Compound  Space group  Case  Theory  Result  experimental value
MgBeZn₂Te₄  #160  -  r2SCAN+D4  calculated smallest valence-to-conduction band gap at the same k-point 2.255 eV  -
Ca₂Nb₂O₇  #12  -  CAM-B3LYP  calculated smallest valence-to-conduction band gap at the same k-point 9.041 eV  -
CaZrRhAl  #216  -  TASK  calculated smallest valence-to-conduction band gap at the same k-point 1.520 eV  -
ScInS2  P63/mmc  -  HSE06  calculated smallest valence-to-conduction band gap at the same k-point 2.204 eV; hole effective mass mh* harmonically averaged over directions 0.290 m₀  -
3R-MoTe₂  #160  under biaxial strain of +1.5% in the (0001) plane  B3LYP  calculated smallest valence-to-conduction band gap at the same k-point 1.813 eV  unstrained MoTe2 (P63/mmc): smallest direct gap = 1.06 eV (spectroscopic ellipsometry)
B2CTe  I-42d  -  HSE06  calculated smallest valence-to-conduction band gap at the same k-point 0.974 eV; hole effective mass mh* harmonically averaged over directions 0.375 m₀  -
Ga₃SiCN₃  #6  -  r2SCAN  calculated smallest valence-to-conduction band gap at the same k-point 3.011 eV  -
W4SeTe7  Cm  -  HSE06  calculated smallest valence-to-conduction band gap at the same k-point 1.271 eV  -
ordered Cd₀.₅Zn₀.₅Te  #31  -  HSE06  calculated smallest valence-to-conduction band gap at the same k-point 1.764 eV  -
MgV2O6  C2/m  at 4 GPa  TM  calculated smallest valence-to-conduction band gap at the same k-point 2.546 eV  -
SiP  #164  +2% equibiaxial strain in (0001), other strain components zero  HSE06+D3(BJ)  calculated smallest valence-to-conduction band gap at the same k-point 2.464 eV  unstrained SiP (Cmc21): band gap = 1.71 eV
ordered In₀.₅Ga₀.₂₅Al₀.₂₅As  #160  -  r2SCAN  calculated smallest valence-to-conduction band gap at the same k-point 0.437 eV  -
Cd₄PbS₄Se  #160  lattice fixed to that of Cd₄HgS₄Se  HSE06  calculated smallest valence-to-conduction band gap at the same k-point 2.118 eV  -
ordered PbHf₀.₅Ti₀.₅O₃  #44  -  optB86b-vdW  calculated smallest valence-to-conduction band gap at the same k-point 1.920 eV  -
ordered SrTe₀.₂₅Se₀.₇₅  #47  -  WC+SOC  calculated smallest valence-to-conduction band gap at the same k-point 1.730 eV  -
ordered Hg₀.₂₅Zn₀.₇₅Se₀.₅Te₀.₅  #156  uniaxial strain ∥ [11-20]: +1.5%  TPSSh  calculated smallest valence-to-conduction band gap at the same k-point 0.411 eV  -